Computed values

r2SCAN+rVV10 gives monoclinic Rb2Mn2C12O12·2H2O (P21/c, #14) an electrons per atom (filled shells, Rb 4p) of 6.0, a band centre from the valence band top (filled shells, Rb 4p) of -10.26 eV, an electrons per atom (filled shells, Mn 3d) of 5.2, a band centre from the valence band top (filled shells, Mn 3d) of -1.74 eV, an electrons per atom (filled shells, H 1s) of 0.4 and a band centre from the valence band top (filled shells, H 1s) of -9.15 eV.

r2SCAN+rVV10 gives monoclinic CsRbBeI4 (P21/m, #11) a quadrupole coupling size (Rb) of 6.79 MHz, a highest NQR line (Rb) of 3.84 MHz, a field gradient Vzz (Be) of 0.083 ×10²¹ V/m², a field gradient's asymmetry (Be) of 0.22, a quadrupole coupling size (Be) of 0.106 MHz and a highest NQR line (Be) of 0.053 MHz.

r2SCAN gives orthorhombic HfCrMn (Imma, #74) a permittivity at 633 nm (ε1) of 2.3 and a permittivity at 633 nm (ε2) of 23.

r2SCAN+rVV10 gives hexagonal Sr5Bi3 (P63/mcm, #193) (remark: metallic, and in good metals electrons carry most of the heat) a bulk over shear modulus of 1.42, a longitudinal sound speed of 3.22 km/s, a transverse sound speed of 1.94 km/s, a mean sound speed of 2.14 km/s, a Debye temperature of 190 K and a minimum lattice thermal conductivity of 0.35 W/(m K).

r2SCAN gives hexagonal Ti10Si3As3 (P-62m, #189) a unscreened plasma energy of free electrons of 2.45 eV, a least unscreened plasma energy over polarisations of 1.70 eV, a lowest plasmon of 19.21 eV, a sunlight absorbed by an opaque piece of 45 %, a daylight through a 10 nm film of 24 % and a width of hyperbolic range of 0.00 eV.

r2SCAN gives orthorhombic Fe3Co (Immm, #71) a net moment of 2.48 μB per atom. Measurements on Fe0.75Co0.25 (alloy, Im-3m) find a saturation moment per atom of 2.45 μB (magnetization).

r2SCAN gives LuAM (LuAM) an electron mass (at 4° from the normal to the bc plane) of 0.41 m_e and an electron mass (across that direction) of 0.44 m_e.

r2SCAN gives cubic PtAlGe (F-43m, #216) an electrons per atom (filled shells, Ge 4p) of 2.7 and a band centre from the Fermi level (filled shells, Ge 4p) of -3.95 eV.

r2SCAN gives hexagonal Y3Ru3Ge2Si (P-62m, #189) a unscreened plasma energy of free electrons of 3.04 eV, a least unscreened plasma energy over polarisations of 1.04 eV, a lowest plasmon of 17.62 eV, a sunlight absorbed by an opaque piece of 46 %, a daylight through a 10 nm film of 30 % and a width of hyperbolic range of 0.15 eV.

r2SCAN predicts that tetragonal CaIrPtGa2 (P4/nmm, #129) has a states at the Fermi level of 0.35 per eV per atom.

r2SCAN predicts that orthorhombic Mg2Al (Cmcm, #63) has a resistivity times mean free path along worst axis of 9.95 ×10⁻¹⁶ Ω m².

r2SCAN predicts that tetragonal CaLa2YFe (P4/mmm, #123) has a field gradient Vzz (Ca) of 0.42 ×10²¹ V/m², a field gradient's asymmetry (Ca) of 0.00, a quadrupole coupling size (Ca) of 0.416 MHz, a highest NQR line (Ca) of 0.089 MHz, a field gradient Vzz (La) of 7.47 ×10²¹ V/m² and a field gradient's asymmetry (La) of 1.